Calculated properties

compound, symmetry, experimental value, functional, result
Na₂Cd₃Te₄, P-43m, -, AM05, elastic tensor component C44 8.07 GPa
InN (indium nitride), -, "Vickers hardness = 11.2 GPa, Debye temperature = 674 K (300 K); InN (P63mc): C44 = 55 GPa (film, grazing-incidence inelastic x-ray scattering)", DFT-PBE, "elastic tensor component C44 46.34 GPa; Poisson's ratio (Hill) 0.310; H_V (empirical estimate) 7.919 GPa; speed of sound (longitudinal, polycrystalline) 5.384 km s⁻¹; shear sound speed (polycrystalline) 2.827 km s⁻¹; elastic Debye temperature θ_D 371.2 K"
MgHg2SeTe2, P3m1, -, revPBE+D3, "elastic tensor component C44 8.72 GPa; Poisson's ratio (Hill) 0.406; speed of sound (longitudinal, polycrystalline) 2.970 km s⁻¹; shear sound speed (polycrystalline) 1.183 km s⁻¹; elastic Debye temperature θ_D 125.3 K"
YAl₃O₆, R-3, -, MACE-MPA-0+D3(BJ) (machine-learned potential), elastic tensor component C44 64.57 GPa